Simulation summary

Crystal & Symmetry & Theory & Result & measured \\
\hline
MgTiTe2 & P-3m1 & PBEsol & V/N 23.8 Å3/atom & - \\
CoO2 & Pnnm & r2SCAN+U & V/N 8.3 Å3/atom & CoO2 (Cm): volume 10.12 Å³/atom (diffraction) \\
KBaRe2O6 & Fm-3m & r2SCAN & magnetic moment 0.00 μ_B/atom & - \\
Pt$_{5}$Cu$_{4}$Sb & P$\bar{1}$, no. 2 & r2SCAN & E$_{f}$ -0.15 eV/atom & - \\
YVO$_{3}$ & Pnma, no. 62 & r2SCAN & calculated E$_{g}$ 0.67 eV & band gap 1.5 eV (orthorhombic perovskite, G-type spin and C-type orbital order, single crystal, 10 K, reflectivity with Kramers-Kronig analysis) \\
GdCoGa & Pnma, no. 62 & r2SCAN & calculated E$_{g}$ 0.00 eV & - \\
yttrium(III) telluride (Y$_{2}$Te$_{3}$) & Pnma, no. 62 & r2SCAN+rVV10 & V/N 30.2 Å3/atom & - \\
BaCd$_{2}$Zn$_{2}$ & I4/mmm, no. 139 & PBEsol & room-temperature resistivity 30.4 uOhm cm & - \\